Within PBEsol, AuAg2Bi in P-6m2 is found to have a formation energy of 0.2 eV/atom. MgGaInO4 in R3m, rhombohedral ([1-100]–[0001] shear strain: +2.4%) was studied in PET-MAD-S 1.6+D3(BJ) (machine-learned potential), where its energy relative to the unstrained cell equals 1.479 meV/atom and its shear stress equals 1.751 GPa. In2PAs in P3m1 was studied in PBE (remark: doubtful), where its elastic constant C44 equals 22.21 GPa, its Poisson's ratio (Hill average) equals 0.292, its Vickers hardness (empirical estimate) equals 3.875 GPa, its longitudinal speed of sound in a polycrystal equals 4.195 km/s, its transverse speed of sound in a polycrystal equals 2.272 km/s and its elastic Debye temperature equals 248.5 K. ordered Ba0.5Sr0.5ZrO3 in Amm2, orthorhombic ((100) biaxial strain, ε∥ = +2.4%, ε⊥ = 0) was studied in HSE06@PBE, where its theoretical band gap equals 5.1 eV. AuLi3F4 in I4/mmm, tetragonal was studied in PET-MAD-S 1.6 (machine-learned potential), where its formation energy equals -2.3 eV/atom. Within PBE, LuScMn2O6 in P-3m1 is found to have a density of states within about 0.2 eV of the Fermi level of 0.130 states/eV per atom, a spin polarisation near the Fermi level of -23.02 % and a largest spin moment on one atom of 3.462 μB. alpha-silicon nitride ([1-100]–[0001] shear strain: +4.5%) was studied in GFN1-xTB (tight binding) (remark: doubtful), where its hole mass (harmonic mean over directions) equals 2.401 m_e. CuAu-ordered Ga2PAs in P-4m2 (+1% uniaxial strain along [001], other dimensions held) was studied in PBEsol, where its mean distance to the nearest neighbour equals 2.395 Å, its shortest distance from Ga to its first shell of neighbours equals 2.381 Å and its longest distance from Ga to its first shell of neighbours equals 2.440 Å. Zn3Ca2O5 in Immm, orthorhombic (under 8 GPa pressure) was studied in PBEsol, where its theoretical band gap equals 0.7 eV. TiSiC2 in P63mc, hexagonal was studied in PBE0, where its theoretical band gap equals 2.6 eV. Within PBEsol, PtNiTe2 in R3m is found to have a lattice constant a of 3.868 Å, a lattice constant c of 19.18 Å, a density of 10.20 g/cm³, a mean distance to the nearest neighbour of 2.529 Å, a shortest distance from Pt to its first shell of neighbours of 2.576 Å and a longest distance from Pt to its first shell of neighbours of 2.601 Å. Sn2ZrPb3O9 in Pmm2, orthorhombic was studied in MACE-MPA-0 (machine-learned potential), where its volume equals 15 Å³/atom. Al2MgS2Se2 in R-3m, rhombohedral ((0001) biaxial strain, ε∥ = -2.4%, ε⊥ = 0) was studied in MACE-MPA-0+D3(BJ) (machine-learned potential) (remark: without LO-TO splitting), where its highest zone-center phonon frequency equals 585 cm-1. Within HSEsol, Zn2MgS2Se in P3m1, trigonal is found to have a theoretical smallest direct gap of 2.670 eV. LiAgPd2 in Fm-3m, cubic was studied in LDA (remark: doubtful), where its density of states within about 0.2 eV of the Fermi level equals 0.361 states/eV per atom. Within PET-OMat-S (machine-learned potential), Cs3RbCl4 in Cmmm (+2% biaxial strain in the (001) plane, other dimensions held) is found to have an energy relative to the unstrained cell of 3.372 meV/atom and a mean in-plane stress, positive in tension of 0.717 GPa. A sheet of InGaSe2 was studied in PBEsol (remark: without LO-TO splitting), where its highest zone-center phonon frequency equals 273 cm-1. Within PBE, InAu7O4 in C2/m (+3% biaxial strain in the (100) plane) is found to have a mean electron effective mass of 0.71 m_e. Within PBE, Nb2TaCN2 in P3m1, trigonal is found to have a formation energy of -0.9 eV/atom. Within r²SCAN, VTiHf2Se8 in Pm, monoclinic is found to have a density of states within about 0.4 eV of the Fermi level of 0.265 states/eV per atom, a spin polarisation near the Fermi level of 72.37 % and a largest spin moment on one atom of 1.421 μB. Within PET-OMAD-S (machine-learned potential), Al3AsSb2 in P3m1 is found to have a lowest optical phonon at the zone centre (negative if imaginary) of 44.23 cm⁻¹. MoTi3CrN5 in I4mm, tetragonal was studied in PET-OMat-S (machine-learned potential) (remark: not the ground state), where its elastic constant C44 equals 52.34 GPa, its Poisson's ratio (Hill average) equals 0.326, its longitudinal speed of sound in a polycrystal equals 8.041 km/s, its transverse speed of sound in a polycrystal equals 4.088 km/s and its elastic Debye temperature equals 643.1 K. Within SCAN, titanium aluminide in P-6m2, hexagonal is found to have a theoretical band gap of 0.0 eV. As measured, TiAl (phase not stated) has a band gap of 0 eV (metallic, no gap). Within LDA, ordered Sr0.5Ca0.5TiO3 in I-42m, tetragonal is found to have a volume of 11 Å³/atom. Within PBEsol, antiperovskite Fe3GaN in Pm-3m (spins ferromagnetic) (remark: doubtful: the average over energy may be far from the value at the Fermi level itself, and can even change the other way) is found to have a density of states within about 0.4 eV of the Fermi level of 0.945 states/eV per atom. NiPtFeMn in Pmmm, orthorhombic was studied in PET-OMat-S (machine-learned potential) (remark: not the ground state), where its volume equals 12 Å³/atom. BaSi6N8 in Imm2, orthorhombic was studied in PBE (remark: doubtful: it includes the strain energy of another functional's geometry), where its formation energy equals -1.0 eV/atom. Within LDA, ordered Ga0.5In0.5As0.5Sb0.5 in R3m, rhombohedral is found to have a formation energy of -0.2 eV/atom. Sc2InN3 in P-3m1, trigonal (lattice fixed to that of YSc2N3) was studied in PW91, where its theoretical band gap equals 1.0 eV. Within CHGNet 0.3.0 (machine-learned potential), AgHf2 in I4/mmm, tetragonal ((001) plane strained biaxially by -1.5%) (remark: doubtful: it relaxed to a cell whose proportions differ from the given one's by over 8%; without LO-TO splitting) is found to have a highest zone-center phonon frequency of 120 cm-1. ordered In0.5Ga0.25Al0.25N in Pm, monoclinic was studied in PBE, where its volume equals 13 Å³/atom. Al2MnNi in P4/mmm was studied in PBE, where its net magnetic moment equals 0.5 μB/atom. As measured, Ni0.5Mn0.5Al (alloy, Pm-3m) has a saturation moment per atom of 0.385 μB (4 K, vibrating sample magnetometry).